DFT results

According to r2SCAN+U, tetragonal Ti3O4 in I41md has a volume of 11.5 Å³/atom.

At the r2SCAN meta-GGA level, orthorhombic CsAgSiTe3 in P2221 shows a volume of 35.1 Å³/atom.

At the r2SCAN meta-GGA level, KTa2Co2BiSb2 in P3m1 shows a volume of 22.9 Å³/atom.

At the r2SCAN meta-GGA level, orthorhombic Pt2Cu5Ge in Pbam shows a volume of 12.9 Å³/atom.

According to r2SCAN meta-GGA, tetragonal Mn4Ni2Al3 in I4/mmm has a volume of 12.9 Å³/atom.

At the r2SCAN meta-GGA level, orthorhombic IrPTe in Pbca shows a volume of 18.9 Å³/atom.

At the r2SCAN meta-GGA level, Al2Ti2GeO9 in R-3c shows a volume of 9.3 Å³/atom.

At the SCAN level, cubic ScIr3H in Pm-3m shows a volume of 12.2 Å³/atom.

At the r2SCAN meta-GGA level, Hf6Te2S in P-3m1 shows a volume of 22.0 Å³/atom.

According to r2SCAN meta-GGA, monoclinic MoO2Br2 in Cm has a volume of 28.5 Å³/atom.

When BaS2 (C2/c) is measured, the volume is 29.04 Å³/atom (diffraction). According to r2SCAN meta-GGA, monoclinic BaS2 in C2/c has a volume of 29.8 Å³/atom.

According to r2SCAN meta-GGA, WC-type TaAs has a volume of 17.4 Å³/atom.

According to r2SCAN+D4, trigonal Hf3C2 in P-3m1 has a volume of 14.8 Å³/atom.

At the r2SCAN meta-GGA level, FeOsSi4 in Cmce shows a volume of 13.2 Å³/atom.

In the lab, CaAgVO4 (Pnma) shows a volume of 13.83 Å³/atom (diffraction). According to r2SCAN meta-GGA, orthorhombic CaAgVO4 in Pnma has a volume of 13.8 Å³/atom.

At the r2SCAN meta-GGA level, trigonal GeC3F in P-3m1 shows a volume of 15.6 Å³/atom.

At the r2SCAN meta-GGA level, hexagonal NaLiB2C2 in P63/mmc shows a volume of 8.5 Å³/atom.

According to r2SCAN meta-GGA, Ca3OsN3 in Cmcm has a volume of 15.6 Å³/atom.

At the r2SCAN+rVV10 level, rhombohedral Ti2PTe2 in R-3m shows a volume of 22.1 Å³/atom.

Measurements on Al2SiO5 (Pnnm) find a volume of 10.69 Å³/atom (diffraction). According to HSE06 hybrid DFT, Al2SiO5 in Pnnm has a volume of 10.7 Å³/atom.

According to r2SCAN meta-GGA, Al3Ti5N9H2 in R3m has a volume of 10.7 Å³/atom.

In the lab, LaVO4 (P21/c) shows a volume of 13.90 Å³/atom (293 K, diffraction). According to r2SCAN+U, zircon-type LaVO4 has a volume of 15.2 Å³/atom.

According to optB86b-vdW, tetragonal LiThSb2 in I4/mmm has a volume of 25.4 Å³/atom.

At the r2SCAN+rVV10 level, orthorhombic Bi7Te in Pnnm shows a volume of 35.0 Å³/atom.

At the r2SCAN meta-GGA level, cubic ZnGeF6 in Fm-3m shows a volume of 13.8 Å³/atom.

According to r2SCAN meta-GGA, orthorhombic BaGaON in Cmce has a volume of 16.6 Å³/atom.

According to r2SCAN+rVV10, orthorhombic PF3 in Pnma has a volume of 16.5 Å³/atom.

According to r2SCAN meta-GGA, zincblende BeSe has a volume of 17.2 Å³/atom.

According to HSE06 hybrid DFT, BaInH5 in Pna21 has a volume of 14.3 Å³/atom.

At the r2SCAN meta-GGA level, Hf3Zr4TiO16 in I-4m2 shows a volume of 11.0 Å³/atom.

At the r2SCAN+rVV10 level, trigonal WTe3O9 in P31c shows a volume of 13.8 Å³/atom.

According to r2SCAN meta-GGA, cubic Fe3Ni2Pt6Sn2 in I-43m has a volume of 14.9 Å³/atom.